Computed values

HfNbO6Pb2 in Fm-3m
functional: AM05
density of states within about 0.2 eV of the Fermi level: 0.424 states/eV per atom

gamma′-trinickel aluminide
functional: AM05
density of states within about 0.2 eV of the Fermi level: 0.939 states/eV per atom
mean Fermi velocity: 2.329 10⁵ m/s
spin polarisation near the Fermi level: -36.86 %
largest spin moment on one atom: 0.240 μB
measured: ordered moment 0.075 μB (cubic Cu3Au type (L1_2), for Ni, magnetisation)

Ni5Zn in Cmmm, constrained to the MgNi5 lattice
functional: HSE06
density of states within about 0.2 eV of the Fermi level: 0.364 states/eV per atom
spin polarisation near the Fermi level: -42.26 %
largest spin moment on one atom: 0.830 μB

Mn2S3 in R-3c
functional: r²SCAN
density of states within about 0.2 eV of the Fermi level: 0.659 states/eV per atom
largest spin moment on one atom: 3.595 μB

Sr2IrPt3In4 in P-4m2, at 1.5 GPa
functional: r²SCAN
density of states within about 0.2 eV of the Fermi level: 0.448 states/eV per atom

Ca2Ga3LaPdPt2 in Amm2
functional: PBEsol
density of states within about 0.2 eV of the Fermi level: 0.512 states/eV per atom

Al4Cu2Ir in Cmmm, pressure: 6 GPa
functional: LDA
density of states within about 0.2 eV of the Fermi level: 0.239 states/eV per atom

Ag2AuTe2 in C2/m
functional: r2SCAN-L
density of states within about 0.2 eV of the Fermi level: 0.249 states/eV per atom

Ag3InSe2 in R32
functional: PBEsol
density of states within about 0.2 eV of the Fermi level: 0.140 states/eV per atom

AlCo2Cu in P4/mmm, constrained to the Ru2CuAl lattice
functional: mBEEF
density of states within about 0.2 eV of the Fermi level: 0.511 states/eV per atom
mean Fermi velocity: 3.875 10⁵ m/s
spin polarisation near the Fermi level: -24.51 %
largest spin moment on one atom: 1.472 μB

MnO2Pt in R-3m, constrained to the PtCoO2 lattice
functional: r²SCAN
density of states within about 0.2 eV of the Fermi level: 0.585 states/eV per atom
largest spin moment on one atom: 3.566 μB

Ag5Au2 in I4/mmm, +2% biaxial strain in (100), no Poisson relaxation
functional: HISS
remark: doubtful: the k-mesh, or the interpolation on it, may be too coarse
density of states within about 0.2 eV of the Fermi level: 0.186 states/eV per atom

Ni7Li3 in C2/m
functional: BEEF-vdW
density of states within about 0.2 eV of the Fermi level: 0.985 states/eV per atom
spin polarisation near the Fermi level: -58.27 %
largest spin moment on one atom: 0.536 μB

NbPt in Pmma
functional: LDA
density of states within about 0.2 eV of the Fermi level: 0.837 states/eV per atom
mean Fermi velocity: 4.197 10⁵ m/s

Pt4S in P-421c, pressure: 2.5 GPa
functional: HSE06
density of states within about 0.2 eV of the Fermi level: 0.247 states/eV per atom

Ag2SbSnTe4 in P2/m
functional: rMS-RPBEl
density of states within about 0.2 eV of the Fermi level: 0.265 states/eV per atom

ZnPbTi4N2 in P-6m2, +1.6% biaxial strain in the (0001) plane, other dimensions held
functional: HSE06
density of states within about 0.2 eV of the Fermi level: 0.470 states/eV per atom
energy relative to the unstrained cell: 7.059 meV/atom
mean in-plane stress, positive in tension: 4.840 GPa

CoInS2 in R-3m
functional: LDA
density of states within about 0.2 eV of the Fermi level: 0.529 states/eV per atom
mean Fermi velocity: 3.528 10⁵ m/s
shear modulus (Hill average): 25.57 GPa
Young's modulus (Hill average): 69.22 GPa
elastic constant C11: 131.7 GPa
elastic constant C12: 74.41 GPa

Hf3Pt4 in I4/mmm
functional: rSCAN
density of states within about 0.2 eV of the Fermi level: 0.560 states/eV per atom

N5Nb2TiZr2 in R3m
functional: r²SCAN
density of states within about 0.2 eV of the Fermi level: 0.372 states/eV per atom

Mg2Pd3Sc in P4/mmm
functional: HSE06
density of states within about 0.2 eV of the Fermi level: 0.337 states/eV per atom

Co2NiSi3Ti3 in P3m1
functional: BEEF-vdW
density of states within about 0.2 eV of the Fermi level: 0.684 states/eV per atom

UAl2 in Fd-3m, +0.8% uniaxial strain along [001]
functional: r2SCAN+SOC
density of states within about 0.2 eV of the Fermi level: 1.325 states/eV per atom
largest spin moment on one atom: 2.300 μB
largest orbital moment on one atom, in size: 1.769 μB

ThCr2Si2-type BaRh2As2 in I4/mmm, +1% uniaxial strain along [001]
functional: PBEsol
density of states within about 0.2 eV of the Fermi level: 0.625 states/eV per atom
energy relative to the unstrained cell: 0.347 meV/atom
uniaxial stress, positive in tension: 0.683 GPa

cubic Laves phase Co2Zr
functional: LDA
density of states within about 0.2 eV of the Fermi level: 1.190 states/eV per atom

AuPt in Pm-3m
functional: LDA
density of states within about 0.2 eV of the Fermi level: 0.732 states/eV per atom
mean Fermi velocity: 4.654 10⁵ m/s

WVS2Se2 in P-6m2
functional: PBEsol
density of states within about 0.2 eV of the Fermi level: 0.396 states/eV per atom
spin polarisation near the Fermi level: -42.60 %
largest spin moment on one atom: 0.836 μB

BSbSe in R-3m, under biaxial strain of +1.5% in the (0001) plane
functional: r²SCAN
density of states within about 0.2 eV of the Fermi level: 0.129 states/eV per atom

B4Co3Fe in Pm
functional: PBEsol
density of states within about 0.2 eV of the Fermi level: 0.546 states/eV per atom
spin polarisation near the Fermi level: -44.83 %
largest spin moment on one atom: 0.810 μB

AuFe4Mo in F-43m
functional: r2SCAN+SOC
remark: doubtful: the result may owe much to the strain of another method's geometry
density of states within about 0.2 eV of the Fermi level: 0.596 states/eV per atom
largest spin moment on one atom: 2.284 μB

CoO4V in Cmmm, under biaxial strain of +2% in the (100) plane
functional: PBEsol
density of states within about 0.2 eV of the Fermi level: 0.546 states/eV per atom
energy relative to the unstrained cell: 13.03 meV/atom
mean in-plane stress, positive in tension: 11.40 GPa

CHf2Se MAX phase, under biaxial strain of +2.4% in the (0001) plane
functional: LDA
density of states within about 0.2 eV of the Fermi level: 0.185 states/eV per atom